{"compound": "CoB2S4O16", "space_group": "P21/c", "method": "HSE06", "calculated Eg [eV]": 5.09}
{"compound": "O6 Ti2 V1", "space_group": "P4₂/mnm, no. 136", "method": "HSE06", "calculated Eg [eV]": 2.79}
{"compound": "Cl4 F2 K2 Pb1", "space_group": "C2/m, no. 12", "method": "HSE06", "calculated Eg [eV]": 3.00}
{"compound": "F8 Si1 Sn2", "space_group": "C2/m, no. 12", "method": "HSE06", "calculated Eg [eV]": 5.34}
{"compound": "Li4 Nb1 O12 Ta3", "space_group": "R3, no. 146", "method": "GW (G0W0@r2SCAN)", "calculated Eg [eV]": 5.62, "experiment": "LiNb0.25Ta0.75O3 (alloy, R3c): band gap 4.18 eV (diffuse reflectance)"}
{"compound": "F1 O4 S1 Tl3", "space_group": "P4̄3m, no. 215", "method": "HSE06", "calculated Eg [eV]": 3.43}
{"compound": "Ni3 Sr1", "space_group": "R3̄m, no. 166", "method": "r²SCAN", "calculated Eg [eV]": 0.00}
{"compound": "Ca1 Ga2 Ir2 Mg1", "space_group": "P3̄m1, no. 164", "method": "r²SCAN", "calculated Eg [eV]": 0.00}
{"compound": "monazite neodymium phosphate", "method": "HSE06", "remark": "4f levels left out", "calculated Eg [eV]": 7.48}
{"compound": "alpha-zinc metaphosphate", "space_group": "C2/c, no. 15", "method": "HSE06", "calculated Eg [eV]": 7.08}
{"compound": "O8 P2 W1", "space_group": "C2/m, no. 12", "method": "GW (G0W0@r2SCAN)", "calculated Eg [eV]": 4.78}
{"compound": "Co1 K1 Se3 U1", "space_group": "Cmcm, no. 63", "method": "HSE06", "calculated Eg [eV]": 1.72}
{"compound": "(C₄H₄N₂)(C₂I₂F₄)", "space_group": "P1̄, no. 2", "method": "r2SCAN+rVV10", "calculated Eg [eV]": 3.42}
{"compound": "Ag2 F6 Mg1 Sr1", "space_group": "P2₁/c, no. 14", "method": "HSE06", "calculated Eg [eV]": 4.17}
{"compound": "F6 In1 Zn1", "space_group": "R3̄, no. 148", "method": "HSE06", "calculated Eg [eV]": 0.82}
{"compound": "Ge1 Ta1 Ti1", "space_group": "P6̄2m, no. 189", "method": "r²SCAN", "calculated Eg [eV]": 0.00}